DFT results

| Compound | Symmetry | System | Theory | Result | experiment |
|---|---|---|---|---|---|
| PtRuMoTa | Pmmm | - | PBEsol | isotropic Poisson ratio (VRH) 0.295; speed of sound (longitudinal, polycrystalline) 5.482 km s⁻¹; aggregate shear-wave velocity VS 2.956 km s⁻¹; ΘD (elastic) 397.5 K | - |
| Ga2ZnRu2Mg | P-3m1 | - | r2SCAN+SOC | volume per atom 14 Å3/atom | - |
| HfGe2Si3N8 | R-3m | - | PET-OMat-S+D3(BJ) (machine-learned potential) | elastic stiffness constant C44 160.9 GPa; isotropic Poisson ratio (VRH) 0.208; speed of sound (longitudinal, polycrystalline) 8.530 km s⁻¹; aggregate shear-wave velocity VS 5.178 km s⁻¹; ΘD (elastic) 798.3 K | - |
| Mo3WTa2 | P4/mmm | - | PET-OMat-S (machine-learned potential) | lowest Γ-point phonon frequency excluding acoustic modes (imaginary reported as negative) 79.89 cm^-1 | - |
| InGaPSb | P3m1 | - | HSE06 | mean density of states in a window of roughly ±0.2 eV centred on EF 0.066 states/eV per atom | - |
| VMgO3 | Cmcm | -3% uniaxial strain parallel to [001] | PBEsol | lowest Γ-point phonon frequency excluding acoustic modes (imaginary reported as negative) 91.30 cm^-1 | - |
| Rb2PdTeSe | Imm2 | - | PET-OMat-S (machine-learned potential) | formation energy per atom -0.8 eV per atom | - |
| PdBaTe | F-43m | - | PBEsol | computed E_gap 0.6 eV | - |
| Sn2S3Te | C2/m | - | HSE06+D3(BJ) | max. Γ phonon freq. (computed cell) 322.1 cm^-1 | - |
| In2Ga3As4Sb | Cm | - | r2SCAN+rVV10 | volume per atom 26 Å3/atom | - |
| rutile VO2 | - | at p = 2.5 GPa | r²SCAN | volume per atom 10 Å3/atom | VO2 (P42/mnm) at ambient pressure: volume 9.77 Å³/atom (diffraction) |
| SnGe8Pb3 | Pmm2 | - | HSE06 | volume per atom 28 Å3/atom | - |